When Pb3BiV3O12 (#9) (on the r2SCAN structure) is calculated with r2SCAN0, the calculated direct gap Eg^dir is 4.79 eV. We ran G₀W₀@PBE on K3NaSn3Se8 (#125) (on the r2SCAN+rVV10 structure) and found that its calculated direct gap Eg^dir is 2.70 eV. When monoclinic strontium monoaluminate is calculated with HSEsol, the calculated direct gap Eg^dir is 6.04 eV. When it is measured, the optical gap is 6.5 eV (onset of fundamental absorption in VUV spectra). We ran HSEsol on orthorhombic holmium ferrite (remark: 4f levels left out) and found that its calculated direct gap Eg^dir is 3.53 eV. In experiments on HoFeO3 (Pnma), the band gap is 2.07 eV (orthorhombic GdFeO3-type perovskite, powder, 300 K, UV-Vis-NIR absorption).